First-principles data

r2SCAN, harmonic predicts that Sc2Pd4SnGe [P4/mmm] has a r2SCAN-calculated lowest optical vibrational frequency at Γ (minus sign for imaginary modes) of 54 cm⁻¹, a highest q = 0 phonon frequency from the analytic part of the r2SCAN dynamical matrix of 245 cm⁻¹, a lowest r2SCAN phonon frequency at zone-boundary points q = G/2 (negative if imaginary) of 32 cm⁻¹, a r2SCAN most negative phonon frequency (0 if no imaginary modes) of 0 cm⁻¹, a maximum phonon frequency (r2SCAN) of 246 cm⁻¹ and a phonon DOS centroid (r2SCAN) of 125 cm⁻¹. r2SCAN gives La3SbO3 [Pnma, no. 62] a volumetric mass density of 6.25 g/cc, an energy above the convex hull of competing phases of 24 meV atom⁻¹ and a cohesive energy (E_coh) of 6.35 eV per atom. r2SCAN+U predicts that V4Nb2O9 [P3c1, no. 158] has a theoretical Kane energy at the minimum direct band gap of 0.03 eV, a theoretical absorption onset offset E_onset − Eg of 0.28 eV, a double refraction for 589 nm light of 0.226 and a refractive index at 589 nm of 2.15. strained cells' levels (r2SCAN, without spin-orbit coupling) predicts that Sn3BaS4 [Pm, no. 6] has a hole deformation potential of 2.6 eV. r2SCAN gives VNiPt2 [Pmmn] a majority-minus-minority spin polarisation of the current of 0.00 %, a minimum directional plasma frequency of 2.66 eV, a highest Drude plasma frequency along any direction of 4.24 eV, a resistivity scaling figure of merit ρ0 × λ of 13.8 10⁻¹⁶ Ω m², a product of bulk resistivity and mean free path along the most favourable axis of 9.8 10⁻¹⁶ Ω m² and a highest ρλ among the transport axes of 24.1 10⁻¹⁶ Ω m². r2SCAN predicts that Be2Sr4GeSi3O14 [Cm, no. 8] has a compression modulus of 109 GPa. r2SCAN predicts that NbHfN2 [R-3m, no. 166] has a net magnetization of 0.0 μB per atom. MPB, on r2SCAN with the gap of HSE06 gives AlSi4C4N [Pmc2_1, no. 26] a min. wavelength for anomalous dispersion (negative β2) in a waveguide of 502 nm. a fit to the RPA's screening (on r2SCAN's bands) predicts that Cs2Te2S [Cc, no. 9] has a screening wavenumber of 1.10 Å⁻¹. HSE06 predicts that LiBC [P6_3/mmc, no. 194] has a theoretical Eg^dir of 1.95 eV. r2SCAN predicts that Ti2LuLaO5S2 [I4mm, no. 107] has a heat of formation of -3.1 eV per atom. r2SCAN, with independent particles gives α-MoSi2 a film extinction coefficient at 365 nm of 2.37 and a film RI at 365 nm of 4.68. derived from G0W0 from r2SCAN predicts that Re2PdO8 [P-4, no. 81] has a minimum vertical gap from one-shot GW before the excitonic correction of 3.60 eV. r2SCAN predicts that AlBe16Pd4Li3 [P-43m, no. 215] has a heat of formation of -0.3 eV per atom. r2SCAN gives OsSb2 [Pnnm, no. 58] a volume of 22 Å³/atom. In experiments on OsSb2 (Pnnm), the volume is 20.95 Å³/atom (diffraction). r2SCAN gives the (100) surface of Pt5P5HS5Cl2 [Cc] a surface energy γ of 0.0 J/m2.